Q: What does GGA-PBEsol give for the (010) surface plane of ordered PbS0.8Se0.2 (Immm) (11.9 Å thick film)?
A: The γ_surf is 0.22 J/m^2.

Task: estimate the rev-vdW-DF2 result for a sheet of GeBrI (P3m1) (1 layer) (remark: doubtful).
Answer: ionization potential (IP) 6.17 eV

Q: What does r2SCAN+D3(BJ) give for a sheet of HfZrS3Te (Cm) (5 layers)?
A: The mean distance to the closest neighbouring atom is 2.599 angstrom, the thickness between the outermost atoms is 28.47 angstrom and the average spacing between adjacent layers is 6.287 angstrom.

Task: estimate the PET-OMat-S (machine-learned potential) result for neutral interstitial Zn (Zn_i) in ScZnAlO4 (R3m) (pure-element reservoirs, 28-atom supercell).
Answer: E_form 4.84 eV

Q: What does RPBE give for the (001) surface plane of CrB-type CaSi (9.7 Å thick film) (remark: doubtful)?
A: The DOS within ~0.2 eV of E_F is 0.245 states/eV per atom.

Q: What does r2SCAN+D3(BJ) give for an atomically thin sheet of 2H-NbSe2 (2 layers thick)?
A: The mean distance to the closest neighbouring atom is 2.597 angstrom, the thickness between the outermost atoms is 9.651 angstrom and the average spacing between adjacent layers is 6.320 angstrom.

Q: What does PBE+D3(BJ) give for BiSb3Se2Te4 (Pm)?
A: The length of lattice vector a is 7.297 angstrom, the b-axis lattice constant is 4.208 angstrom, the lattice parameter c is 10.10 angstrom, the calculated density is 6.859 g/cc, the mean distance to the closest neighbouring atom is 2.981 angstrom and the conventional-cell β is 103.9 deg.

Q: What does PW91 give for WC-type NbN (remark: doubtful: it includes the strain energy of another functional's geometry)?
A: The formation energy from the elements is -1.20 eV per atom.
In experiments on NbN (phase not stated), the formation enthalpy is -237.7 kJ/mol (298 K).

Q: What does GGA-PBE give for the (100) surface of SnSi2 (I-4m2) (6.2 Å film, hydrogen-capped)?
A: The ionization potential (IP) is 4.64 eV.

Task: estimate the SevenNet-0 (machine-learned potential) result for ordered In0.5Ga0.5P0.5As0.5 (Pmn2_1).
Answer: G_Hill 23.74 GPa and aggregate Young's modulus Y (VRH) 62.47 GPa

Task: estimate the PET-OMAD-S (machine-learned potential) result for SnSi2CGe2 (Imm2).
Answer: bulk modulus B 91 GPa

Q: What does optB88-vdW give for the (110) surface plane of Hf2PtCu (P4/mmm) (9.4 Å thick film) (remark: doubtful: it includes the strain energy of another functional's geometry)?
A: The γ_surf is 1.81 J/m^2.

Task: estimate the GGA-PBE result for Co2FeAl (P4/mmm).
Answer: elastic constant C33 276.6 GPa, elastic constant C44 138.2 GPa and largest single-site spin moment (m_max) 2.818 μB
Experimentally, CoFe0.5Al0.5 (Pm-3m) has an ordered moment of 2.68 μB (film, 10 nm, for Fe, 300 K, XMCD sum rules).

Q: What does GGA-PBEsol give for the (110) surface plane of TiCo2Al (P4/mmm) (4.1 Å thick film)?
A: The work function Φ is 4.58 eV.

Task: estimate the GGA-PBEsol result for a neutral Br-on-S antisite (Br_S) (site 2 of 2) in a sheet of CoCrS2Br2 (pure-element reservoirs, 36-atom supercell).
Answer: E_form 0.76 eV

Task: estimate the LDA result for Fe substituting for Ti in TiH (Fm-3m) (1 in 16).
Answer: DOS within ~0.4 eV of E_F 0.841 states/eV per atom, spin polarisation near the Fermi level -4.67 %, net spin magnetic moment per cell 0.890 μB and largest single-site spin moment (m_max) 1.889 μB

Q: What does r²SCAN give for the (11-20) surface plane of CoCuSi4 (R-3m) (3.9 Å thick film)?
A: The work function Φ is 4.52 eV.

Task: estimate the GGA-PBE result for the (111) surface plane of L12 PdNi3 (6.3 Å thick film).
Answer: magnetization M 0.63 μB/atom

Task: estimate the GGA-PBE result for Al8P4Sb3As (R3m) (remark: doubtful: it includes the strain energy of another functional's geometry).
Answer: energy relative to the composition-weighted average of Al2PAs and Al2PSb in their R3m forms 8.342 meV/atom

Task: estimate the GGA-PBE result for the (11-20) surface plane of SrLa (P-6m2) (7.7 Å thick film).
Answer: work function Φ 2.64 eV

Task: estimate the HSE06@PBE result for the (11-20) surface plane of Zn2PI (P3m1) (6.1 Å thick film).
Answer: calculated lowest direct bandgap 3.003 eV

Q: What does WC give for the (10-10) surface plane of WN (P6_3mc) (5.0 Å thick film)?
A: The work function Φ is 5.16 eV.
In experiments on WN (phase not stated), the work function is 5 eV (capacitor top electrode material).

Task: estimate the PET-OMat-S (machine-learned potential) result for the (100) surface plane of beta-tin-type InSb (I-4m2) (14.9 Å thick film).
Answer: γ_surf 0.27 J/m^2

Q: What does GGA-PBEsol give for rammelsbergite (NiAs2) (Pnnm)?
A: The DOS within ~0.2 eV of E_F is 0.393 states/eV per atom.

Q: What does GGA-PBE give for the (001) surface plane of MnP-type NiGe (8.6 Å thick film)?
A: The work function Φ is 4.45 eV.

Task: estimate the r²SCAN result for the (010) surface plane of Ge2BiSbTe5 (Cm) (12.3 Å thick film).
Answer: conduction band minimum below the vacuum level 4.05 eV

Task: estimate the GGA-PBE result for the (110) surface plane of delta-TiN (10.4 Å thick film).
Answer: DOS within ~0.2 eV of E_F 0.478 states/eV per atom

Task: estimate the GGA-PBE result for PdAuSn8 (C222).
Answer: formation energy from the elements -0.12 eV per atom

Task: estimate the GLLB-SC result for low quartz (SiO2).
Answer: calculated lowest direct bandgap 9.878 eV
When SiO2 (P42/mnm) is measured, the optical gap is 8.75 eV (single crystal, 290 K, optical absorption threshold).

Task: estimate the GGA-PBE result for the (110) surface plane of Ca3BN3 (P4/mmm) (10.1 Å thick film).
Answer: ionization potential (IP) 2.82 eV

Q: What does PBE+D3(BJ) give for Cd substituting for Ga (site 3 of 4) in InGaSe2 (Pm) (1 in 8)?
A: The length of lattice vector a is 8.362 angstrom, the b-axis lattice constant is 3.930 angstrom, the lattice parameter c is 13.64 angstrom, the avg. dopant–NN distance (4 neighbors) is 2.663 angstrom and the lattice volume change on a per-atom basis is 0.347 %.

Task: estimate the GGA-PBE result for the (11-20) surface of NaYF4 (R-3m) (3.9 Å film).
Answer: mean distance to the closest neighbouring atom 2.175 angstrom, height difference between the highest and lowest nuclei in the film 2.548 angstrom and closest atom–atom distance 2.132 angstrom